Computed values

1. Th3P4-type La3Te4: PBE+D3 volume 31.1 Å³ per atom; vs lab value: volume = 31.79 Å³/atom (diffraction)
2. Heusler Ni2HfAl [Fm-3m]: GGA-PBE magnetic moment 0.00 μB per atom
3. Re2C [P63/mmc]: vdW-DF2 elastic constant C33 799 GPa, elastic constant C44 202 GPa, elastic constant C66 215 GPa
4. VMoO5 [P4/n, no. 85]: optB88-vdW (remark: in its own antiferromagnetic order) magnetic moment 0.00 μB per atom
5. ZrGeO4 [I41/a]: revPBE+D3 volume 10.6 Å³ per atom; vs lab value: volume = 10.41 Å³/atom (diffraction)
6. monoclinic Ag3VO4: GGA-PBEsol lattice constant a 9.897 Å, lattice constant b 5.008 Å, lattice constant c 10.013 Å, cell angle β 115.31 degrees; vs lab value: a = 10.176, b = 4.978, c = 10.214 Å (single crystal, 100 K, single-crystal X-ray diffraction, on the paper's own axes)
7. C14 YOs2: vdW-DF2 lattice constant a 5.431 Å, lattice constant c 9.107 Å; vs lab value: a = 5.307, c = 8.79 Å (hexagonal Laves C14, MgZn2-type, 300 K, powder XRD)
8. MnGeP2 chalcopyrite: r2SCANh calculated band gap 1.88 eV
9. monoclinic Na3AlF6: GGA-PBE lattice constant a 5.481 Å, lattice constant b 5.687 Å, lattice constant c 9.604 Å, cell angle β 124.64 degrees; vs lab value: a = 5.414 Å (monoclinic alpha phase, 295 K, P21/n setting, diffraction, on the paper's own axes)
10. B2 ZrCo [Pm-3m]: HSE06+D3 volume 16.2 Å³ per atom; vs lab value: volume = 16.29 Å³/atom (diffraction)
11. θ-CuAl2: RPBE isotropic shear modulus 36.4 GPa, isotropic Young's modulus 96.8 GPa, isotropic Poisson's ratio 0.330, elastic constant C11 162 GPa, elastic constant C12 69.6 GPa, elastic constant C13 56.1 GPa; vs lab value: shear modulus = 41.4 GPa (4.2 K, ultrasonic pulse-echo), Young's modulus = 109.9 GPa (theta phase, 4.2 K, pulse-echo-overlap ultrasound), Poisson's ratio = 0.34
12. szomolnokite (FeSO4·H2O) [C2/c]: r2SCAN+D3 (remark: D3 may have made this false) volume 9.9 Å³ per atom; vs lab value: volume = 10.10 Å³/atom (113 K, diffraction)